Calculated properties

ordered AlAs0.8Sb0.2 (#166)
functional: r2SCAN
E_f: -0.2 eV atom⁻¹

Co-Pd-Ni-Cu compound CoPd4Ni2Cu (#99), under biaxial strain of -1% in the (001) plane
functional: EAM (force field)
mean atomic volume: 13 A^3/atom

Ag-Au-In compound Ag3AuIn8 (#89)
functional: PBEsol
N(E) within ~0.4 eV of E_F: 0.358 states/eV per atom

ordered HgSe0.75Te0.25 (#160), under biaxial strain of -2% in the (0001) plane
functional: r2SCAN
out-of-plane strain ε_⊥ for the (0001) orientation: 1.799 %

Cs4Au2PAs (Amm2)
functional: r2SCAN
mean atomic volume: 36 A^3/atom

magnesium tin oxide MgSnO3 (#99)
functional: r2SCAN
E_f: -2.0 eV atom⁻¹

α-NiMoO4, under biaxial strain of +1.6% in the (100) plane
functional: PBEsol+SOC
largest on-site spin moment: 1.532 μ_B
maximum on-site orbital magnetic moment (absolute value): 0.157 μ_B
expt.: unstrained NiMoO4 (C2/m): ordered moment = 1.45 μB (for Ni, 1.5 K, neutron powder diffraction)

yttrium tantalum iridium antimonide YTaIr2Sb2 (#31)
functional: HSE06
calculated band gap: 1.5 eV